rock salt ScN, at 1.5 GPa
functional: DFT-PBEsol
calculated band gap: 0.00 eV
experiment: ScN (Fm-3m) at ambient pressure: band gap = 0.9 eV

K$_{4}$IBr$_{3}$ (space group Pm$\bar{3}$m)
functional: DFT-PBEsol
bulk modulus: 14 GPa

InN, +3.6% biaxial strain in the (0001) plane
functional: DFT-PBEsol
shear modulus (Hill average): 53.47 GPa
Young's modulus (Hill average): 137.8 GPa
elastic constant C11: 187.9 GPa
elastic constant C12: 75.69 GPa
elastic constant C13: 73.29 GPa
elastic constant C33: 160.1 GPa
experiment: InN (P63mc): C11 = 225 GPa (film, grazing-incidence inelastic x-ray scattering), C13 = 108 GPa (film, grazing-incidence inelastic x-ray scattering), C33 = 265 GPa (film, grazing-incidence inelastic x-ray scattering); unstrained InN (wurtzite, P63mc): C12 = 104 GPa (300 K)

B1 SrS, at 4 GPa
functional: DFT-PBEsol
remark: without LO-TO splitting
highest zone-center phonon: 212 cm-1
experiment: SrS (Fm-3m) at ambient pressure: zone-centre TO phonon = 185 cm⁻¹

ZnS (space group P63/mmc)
functional: DFT-r2SCAN
formation energy: -0.64 eV/atom
experiment: ZnS (F-43m): formation enthalpy = -1.068 eV/atom

Ge, at 1 GPa
functional: RPBE
volume: 24.2 Å³/atom
experiment: Ge (Fd-3m) at ambient pressure: volume = 22.64 Å³/atom (298 K, diffraction)

Cs2HgO2 (space group I4/mmm)
functional: DFT-PBEsol
lattice constant a: 4.388 Å
lattice constant c: 14.42 Å
density: 5.961 g/cm³
mean distance to the nearest neighbour: 2.330 Å
experiment: a = 4.35, c = 14.51 Å (diffraction)

KAuTe (space group P6$_{3}$/mmc)
functional: DFT-r2SCAN
volume: 31.4 Å³/atom
experiment: volume = 30.36 Å³/atom (diffraction)

InAlN2 (space group Pmc21), on the lattice of GaAlN2
functional: DFT (LDA)
electron effective mass: 0.26 m_e

MgO, -3.6% biaxial strain in the (111) plane
functional: WC
hole mass (harmonic mean over directions): 0.859 m_e
energy relative to the unstrained cell: 32.16 meV/atom
mean in-plane stress, positive in tension: -16.29 GPa

AlN, +4.5% biaxial strain in the (0001) plane
functional: DFT-PBE
calculated band gap: 3.18 eV
experiment: unstrained AlN (2H, P63mc): band gap = 6.2 eV (300 K)

NiAgIn2 (space group Fm-3m)
functional: PET-OMat-S (machine-learned potential)
volume: 18.1 Å³/atom